DFT results

Compound & Symmetry & Case & Functional & Remark & Result & lab value \\
\hline
C6H10Cl4N4Pd & P-1 & - & optB88-vdW & - & calculated lowest direct band-gap energy E_dir 1.928 eV & - \\
PdTeBr & C2/m & - & CAM-B3LYP & - & calculated lowest direct band-gap energy E_dir 3.649 eV & - \\
BeCN2 & I-42d & -0.75% biaxial strain in the (001) plane & mBEEF & - & calculated lowest direct band-gap energy E_dir 5.213 eV & - \\
GeS2 & No. 137 & at 2 gigapascals & DFT (r2SCAN) & - & calculated lowest direct band-gap energy E_dir 1.860 eV & - \\
Al3Ga2NP4 & No. 160 & - & r²SCAN+D3(BJ) & - & calculated lowest direct band-gap energy E_dir 0.724 eV & - \\
N2TeZr2 & No. 71 & under biaxial strain of +3% in the (001) plane & r²SCANh & - & calculated lowest direct band-gap energy E_dir 1.266 eV; 50th-percentile optical transition energy 4.776 eV & - \\
C6H6N2O5 & P21/c & at 2 GPa & rVV10 & - & calculated lowest direct band-gap energy E_dir 2.394 eV & - \\
Se2W & No. 187 & under biaxial strain of +3% in the (0001) plane & HSE06+D3 & - & calculated lowest direct band-gap energy E_dir 1.664 eV; m_h* (harmonic average over directions) 0.726 m_0; elastic strain energy 26.65 meV atom⁻¹; average of the two in-plane principal stresses (tension taken as positive) 6.581 GPa & Se2W (monolayer, P63/mmc): hole mass = 0.45 m_e (monolayer, temperature dependence of Shubnikov-de Haas oscillation amplitude); unstrained Se2W (P63/mmc): smallest direct gap = 1.69 eV (0 K, reflectance of the A exciton) \\
rock-salt GeTe & - & at 4 gigapascals & PBEsol0 & doubtful & calculated lowest direct band-gap energy E_dir 0.823 eV & - \\
calcite-type AlBO3 & No. 167 & - & hybrid DFT (HSE06) & - & calculated lowest direct band-gap energy E_dir 8.074 eV; 50th-percentile optical transition energy 16.09 eV & - \\
HLi2PS4 & No. 1 & - & hybrid DFT (HSE06) & - & calculated lowest direct band-gap energy E_dir 3.776 eV & - \\
SbNS2F6 & C2/m & at 1 GPa & HSE06+D3 & - & calculated lowest direct band-gap energy E_dir 3.576 eV & - \\